Computed values

As measured, CdSe (F-43m) has a = 6.05 Å (cubic, 300 K). Calculations on zinc-blende CdSe in F-43m with HSE06+D3 yield a unit-cell edge length a of 6.052 angstrom.
With PBE+U, we obtain for VCl3 in #148 a net spin moment of 0.50 μB/atom.
With PBEsol, we obtain for O'3-NaNiO2 an elastic constant C33 of 197 GPa, an elastic constant C44 of 64.8 GPa and an elastic constant C66 of 77.2 GPa.
Experimentally, HfPd3 (P63/mmc) has a formation enthalpy of -354 kJ/mol. Calculations on D024 HfPd3 in #194 with PBE yield a ΔHf of -0.86 eV per atom.
Calculations on Ni2ZrAl in #225 with vdW-DF3-opt2 yield a ΔHf of -0.63 eV per atom.
Calculations on KLuW2O8 in C2/c with PBE (remark: the highest polar mode's) yield a zone-center TO phonon frequency of 891 1/cm.
With r²SCAN-L, we obtain for Ni2P in #189 a spin contribution to the Ni magnetic moment of 0.00 μ_B.
When MgB2 (P6/mmm) is measured, the shear modulus is 115.6 GPa (polycrystal, 295 K, resonant ultrasound spectroscopy), the Young's modulus is 273.5 GPa (ceramic, resonant ultrasound spectroscopy) and the Poisson's ratio is 0.183 (ceramic, resonant ultrasound spectroscopy). With optB86b-vdW, we obtain for AlB2-type MgB2 in #191 a rigidity modulus μ of the isotropic aggregate of 120 GPa, a polycrystalline Young's modulus E of 284 GPa, a polycrystalline Poisson's ratio ν of 0.182, an elastic constant C11 of 424 GPa, an elastic constant C12 of 57.2 GPa and an elastic constant C13 of 37.0 GPa.
Experimentally, HgCr2Se4 (Fd-3m) has a saturation moment per atom of 0.806 μB (spinel). With PBE+D3, we obtain for spinel HgCr2Se4 (remark: D3 may have made this false) a net spin moment of 0.86 μB/atom.
Calculations on ZnB12O14(OH)10 in #14 with rev-vdW-DF2 yield a unit-cell edge length a of 11.522 angstrom, a b lattice parameter of 8.584 angstrom, a length of lattice vector c of 8.690 angstrom and a lattice angle β of 102.54 degrees.
In experiments on Gd (P63/mmc), the volume is 33.05 Å³/atom (106 K, diffraction). With PBE+D3, we obtain for hcp Gd in P63/mmc an average volume per atom of 30.7 A^3/atom.
As measured, ZrCoSb (F-43m) has a bulk modulus of 135 GPa. Calculations on half-Heusler ZrCoSb with optB86b-vdW yield a compression modulus of 143 GPa.
Calculations on A15 Nb3Au with vdW-DF2 yield a spin contribution to the Nb magnetic moment of 0.00 μ_B.
Calculations on α-BeH2 with r²SCANh yield a compression modulus of 27 GPa.
Calculations on EuCd2P2 in #164 with vdW-DF3-opt2 yield a spin contribution to the Eu magnetic moment of 6.74 μ_B.
With r²SCANh, we obtain for alpha-InCl in #198 (r2SCAN+rVV10 optimized structure) a theoretical bandgap energy of 2.73 eV.